At the DFT-PBEsol level, ordered CdS0.5Se0.25Te0.25 (Cm) (uniaxial [010] strain of +3%) shows a ΔE vs. the undeformed cell of 3.203 meV per atom and a uniaxial stress (tension positive) of 1.285 GPa.

According to DFT-PBE, Ni2Cu3Co3 (P-6m2) has a formation energy of 0.3 eV per atom.

According to DFT-PBE, ordered Sc0.75Al0.25N (P-6m2) has a mass density of 3.540 g/cm³, a mean NN distance of 2.108 Å, a lattice constant a of 3.658 Å, a length of lattice vector c of 8.820 Å and an average Sc-site bond length (4 nearest neighbors) of 2.131 Å.

At the DFT-PBE level, Ga2Pt3Sb2 (C2/m) shows a mass density of 11.24 g/cm³, a mean NN distance of 2.594 Å, a lattice constant a of 12.75 Å, a cell parameter along the b axis of 3.973 Å, a length of lattice vector c of 6.488 Å and a ∠(a, c) of the conventional cell of 119.5 deg.

At the PET-OMAD-S (machine-learned potential) level, Cu2Al2Se3Te (C2) shows an atomic volume of 23 Å³/atom.

At the DFT-PBEsol level, Ag3Al2Cu3 (R-3m) shows an atomic volume of 14 Å³/atom.

According to DFT-PBE, AuNiSn8 (C222) (uniaxial strain ∥ [001]: +4.5%, transverse dimensions constant) has a density of electronic states g(E) within roughly 0.2 eV on either side of the Fermi level of 0.441 states/eV per atom and a uniaxial stress (tension positive) of 3.722 GPa.

At the DFT-PBEsol level, Hf2ZrVN4 (Cmmm) (on the lattice of Hf2ZrNbN4) shows a magnetic moment per atom of 0.1 μB per atom.

According to HSE06@PBE, ordered Mg0.5Zn0.5O (I41/amd) has a calculated E_g of 3.8 eV. When Mg0.5Zn0.5O (alloy, P63mc) is measured, the band gap is 4.5 eV (film).

At the HSE06@PBE level, SeTeW (P-6m2) shows a calculated E_g (direct) of 1.219 eV.

At the DFT-PBE level, ordered In0.75Ga0.25Sb (Cm) (-1.5% biaxial strain parallel to (001)) shows a ΔE vs. the undeformed cell of 3.291 meV per atom and a half-trace of the in-plane stress tensor (compression negative) of -1.030 GPa.

At the DFT (LDA) level, rock-salt lead monotelluride (Fm-3m) (remark: without LO-TO splitting) shows a highest Γ-point phonon frequency of 51 1/cm. Experimentally, it has a highest zone-centre phonon of 31.69 cm⁻¹ (300 K, zone-centre TO phonon).

At the DFT-PBEsol level, HfGe3Si2N8 (C2) shows a calculated E_g of 1.8 eV.

At the DFT-PBE level, ordered Zr0.5Ti0.5O2 (P-4m2) (at a pressure of 2.5 GPa) shows a calculated E_g of 2.5 eV. Experimentally, Zr0.5Ti0.5O2 (alloy, Pbcn) at ambient pressure has a band gap of 3.65 eV (diffuse reflectance at room temperature).

At the GFN1-xTB (tight binding) level, carborundum (SiC) (P-6m2) (uniaxial [1-100] strain of -2%) (remark: without LO-TO splitting) shows a highest Γ-point phonon frequency of 920 1/cm. As measured, unstrained SiC (3-layer polytype, F-43m) has a highest zone-centre phonon of 795 cm⁻¹ (Raman).

At the HSE06@PBE level, Cs2Ge2Cl3Br3 (P-4m2) (on the lattice of Cs2Sn2Cl3Br3) shows a calculated E_g of 2.2 eV.

At the MACE-MPA-0 (machine-learned potential) level, rock-salt germanium(II) telluride shows an atomic volume of 27 Å³/atom. Measurements on it find a volume of 26.81 Å³/atom (diffraction).

According to PET-MAD-S 1.6 (machine-learned potential), ordered Hg0.5Zn0.5S0.5Se0.5 (R3m) has a G_H of 20.27 GPa, a Young's modulus E in the Hill approximation of 54.40 GPa, a c11 of 86.05 GPa, a c12 of 41.90 GPa, a c13 of 39.33 GPa and a c33 of 103.6 GPa.

According to Stillinger-Weber (force field), S2SeZn3 (P3m1) (-2.4% biaxial strain parallel to (11-20)) has a ΔE vs. the undeformed cell of 10.88 meV per atom and a half-trace of the in-plane stress tensor (compression negative) of -3.641 GPa.

According to DFT-PBEsol, a free-standing 2D crystal of BiO4S4ScTa2 has a reciprocal of the direction-averaged inverse hole effective mass of 0.492 m0.

According to DFT-PBE, L12 PdCu3 (Pm-3m) has a formation energy of -0.1 eV per atom.

At the DFT-PBEsol level, hexagonal lanthanum sesquioxide (+0.75% biaxial strain parallel to (0001)) shows a lattice constant a of 3.934 Å, a length of lattice vector c of 5.977 Å, a mass density of 6.754 g/cm³, a mean NN distance of 2.429 Å, a minimum first-shell coordination distance d_min of La of 2.361 Å and a d_max from La to its first coordination shell of 2.702 Å. As measured, La2O3 (P-3m1 lanthanum oxide) has a = 3.937, c = 6.132 Å (powder XRD). As measured, unstrained La2O3 (P-3m1) has a density of 6500 kg/m³.

At the DFT-PBE level, a sheet of Sb2SeTe2 shows an electron affinity of 4.4 eV.

According to SevenNet-0 (machine-learned potential), IrRu6 (P-3m1) has a bulk modulus B of 294 GPa.

According to DFT-PBEsol, wurtzite CdTe (P63mc) (+1% biaxial strain in the (0001) plane, other dimensions held) (remark: without LO-TO splitting) has a highest Γ-point phonon frequency of 141 1/cm. As measured, unstrained CdTe (F-43m) has a highest zone-centre phonon of 141 cm⁻¹ (Raman scattering).

According to DFT-PBE, SnAl2 (P-3m1) has a lowest q = 0 optical phonon frequency ν_opt (minus sign if imaginary) of 49.14 1/cm.

At the DFT-PBEsol level, Fe3Au (Pm-3m) shows a magnetic moment per atom of 1.9 μB per atom.

At the DFT-PBEsol level, BiFeLiNbO6 (Pm) (cell parameters taken from LiScBiNbO6) shows a calculated E_g of 0.0 eV.

According to SevenNet-0 (machine-learned potential), rock-salt HfN (Fm-3m) (-3% uniaxial strain along [001]) has a ΔE vs. the undeformed cell of 14.89 meV per atom and a uniaxial stress (tension positive) of -14.67 GPa.

At the DFT-r2SCAN level, IS4Sb2Sc (P4/mmm) shows a formation energy of -0.7 eV per atom.

At the DFT-PBEsol level, HgMgTe3Zn (Imm2) shows a calculated E_g (direct) of 0.727 eV.

At the MACE-MPA-0+D3(BJ) (machine-learned potential) level, tsumoite (bismuth monotelluride) (strained +1.5% in shear between [0001] and [1-100]) shows a ΔE vs. the undeformed cell of 0.648 meV per atom and a σ_shear of 0.406 GPa.